Calculated properties

crystal  space group  system  functional  remark  result  experimental value
AuC3HgN3Tl  C2/m  -  r²SCAN+rVV10  -  magnetic moment per atom 0.00 μB per atom  -
Mo2NbRh  P42/mmc  -  r2SCAN  -  cell volume per atom 15.8 Å³/atom  -
Ge2LaMn2  I4/mmm  -  r2SCAN  -  D_calc 6.61 g cm⁻³  -
CaGa3Ni2  Cmcm  -  r2SCAN  -  magnetic moment per atom 0.00 μB per atom  -
LiMgMn2S4  Pmn21  -  r2SCAN  the magnetic order is undecided  maximum local moment m_max 3.89 μ_B; magnetic polarization J 0.00 T; unsigned degree of spin polarisation at EF 0.0 %; energy by which FM order is favored over the best competing order -3.2 meV per magnetic atom  -
BaMnP2Zn  P42/mmc  -  r2SCAN  -  formation energy from the elements -0.93 eV per atom  -
La3Cu3Sb4  I-43d  gap: HSE06, wavelength: 589, thickness: 500  r²SCAN with independent particles and HSE06's gap, at long wavelengths  -  n(0) (IPA) 4.53; long-wavelength birefringence in the independent-particle approximation 0.000  -
Al2Fe3Si4  Cmcm  -  PBE  -  formation energy from the elements -0.43 eV per atom  -
K4Se4Ti  I-4  -  PBE  -  D_calc 2.33 g cm⁻³; atomisation energy per atom 3.31 eV per atom  -
MgPd3S6  C2/m  -  rev-vdW-DF2  -  magnetic moment per atom 0.00 μB per atom  -
HNZr2  P3m1  -  derived from r²SCAN and from the RPA on formation and cohesion (on PBE's orbitals)  -  formation energy correction (RPA) 0.08 eV per atom  -
MnO3Tc  R-3  -  r²SCANh  -  magnetic moment per atom 0.40 μB per atom  -
trigonal Na4O12Ti5  -  -  r2SCAN  -  cell volume per atom 11.1 Å³/atom  Na4O12Ti5 (P3): volume 11.15 Å³/atom (295 K, diffraction)
LiHSO4  P21/c  -  r²SCAN+rVV10  -  formation energy from the elements -1.67 eV per atom  formation enthalpy -1143 kJ/mol
Cu2LaSi2  I4/mmm  -  r2SCAN  -  cell volume per atom 17.0 Å³/atom  -
silver hydrosulfide (AgSH)  P213  -  HSE06  -  calculated direct band gap 3.03 eV  -